InSc4AlN6 (P3m1) / DD-r2SCANH / calculated min. direct gap 2.373 eV
PbGe2S6 (Fdd2) / RS-DDH (remark: doubtful: the result may owe much to the strain of another method's geometry) / calculated min. direct gap 1.395 eV
AlSeCl7 (P1), at 2 GPa / rVV10 / calculated min. direct gap 2.624 eV
SnB2ZrS3O3 (P1) / HSE06 / calculated min. direct gap 3.109 eV / direction-averaged hole mass m_h (harmonic mean) 1.319 m_0 / Hill shear modulus 18.70 GPa / aggregate Young's modulus Y (VRH) 48.43 GPa / ν (Hill average) 0.295 / longitudinal acoustic velocity (polycrystalline average) 4.337 km/s
HfK2Cl2I4 (C2/m), [001] axis strained uniaxially by -1.2% / HSE06 / calculated min. direct gap 3.003 eV
CdCaBaP2 (Cmc21) / GLLB-SC / calculated min. direct gap 2.117 eV
AlScN2 (P-4m2), at 6 GPa / WC / calculated min. direct gap 2.880 eV
cubic BaF2 (Fm-3m), started as C2/m / HSE06 / calculated min. direct gap 8.875 eV / energy difference ΔE with respect to the fluorite structure 0.000 meV per atom; vs measured: smallest direct gap 11.0 eV (far-UV reflectance)
MgCdZn2S4 (I-42m), -0.75% uniaxial strain along [110] / LDA / calculated min. direct gap 1.833 eV
AlGaSe3 (R3c), constrained to the GaAlS3 lattice / rSCAN / calculated min. direct gap 1.785 eV
rocksalt PbTe, [111] axis strained uniaxially by +3.6% / DD-RSH-CAM / calculated min. direct gap 0.993 eV; vs measured: unstrained PbTe (rocksalt, Fm-3m): smallest direct gap 0.32 eV (300 K)
B3N2P (Imm2), +2.4% biaxial strain parallel to (100) / GW (G0W0@HSE06) / calculated min. direct gap 1.706 eV
NbBiBa2O6 (C2/m), +1.6% uniaxial deformation along [001], cell otherwise fixed / revM06 / calculated min. direct gap 4.966 eV; vs measured: NbBiBa2O6 (double perovskite, R-3): smallest direct gap 3.24 eV (film, UV-vis transmission and reflection)
Zn3MgS2Se2 (R3m) / GW (G0W0@HSE06) / calculated min. direct gap 3.231 eV
BaBr3 (P-1) / evGW0@PBEsol / calculated min. direct gap 4.319 eV
PbPtHf (F-43m), constrained to the HfNiPb lattice / r2SCAN0 / calculated min. direct gap 3.481 eV
cinnabar-type HgTe, +2% equibiaxial strain in (11-20), other strain components zero / r2SCAN / calculated min. direct gap 1.265 eV; vs measured: unstrained HgTe (F-43m): band gap 0.0 eV (300 K)
ZnCd4SeTe4 (I-4m2), -1.5% biaxial strain parallel to (001) / r2SCAN0 / calculated min. direct gap 2.359 eV
InPS3Se (P1), +3% uniaxial strain along [001], other dimensions held / evGW@r2SCAN / calculated min. direct gap 4.089 eV
Ga5AlP2As4 (R3), +2.4% uniaxial strain along [1-100] / DD-r2SCANH / calculated min. direct gap 1.538 eV
stannite Cu2CdSnS4 (I-42m), +3.6% uniaxial strain along [100], other dimensions held / r2SCAN / calculated min. direct gap 0.171 eV; vs measured: unstrained Cu2CdSnS4 (I-42m): band gap 1.37 eV
SnSi9 (I-4) / GLLB-SC / calculated min. direct gap 1.625 eV
Rb2CuAuC4 (Pmmm) / evGW@r2SCAN / calculated min. direct gap 3.858 eV
Al2GaAs3 (P3m1), -2% biaxial strain parallel to (10-10) / PBE0-1/3 / calculated min. direct gap 3.205 eV
MgHg2Be2S5 (Imm2) / HSE06 / calculated min. direct gap 1.793 eV
CdBeZn2O4 (I-42m) / MS0 / calculated min. direct gap 1.456 eV
cubic antiperovskite Sr3GeO (Pm-3m) / HSE06 / calculated min. direct gap 0.288 eV
Cu2B2S3Se (C2), -1% biaxial strain parallel to (001) / r2SCAN / calculated min. direct gap 1.772 eV
Pb5S2Se3 (I4/mmm) / BEEF-vdW / calculated min. direct gap 0.608 eV
Ga2ZnSrO5 (C2) / r2SCAN+D4 / calculated min. direct gap 2.474 eV
bixbyite In2O3, +3% biaxial strain parallel to (111) / r2SCAN+D3(BJ) / calculated min. direct gap 1.453 eV; vs measured: unstrained In2O3 (bixbyite, Ia-3): optical gap 3.71 eV
Al2Ga2In3N7 (I-4m2) / r2SCAN / calculated min. direct gap 1.113 eV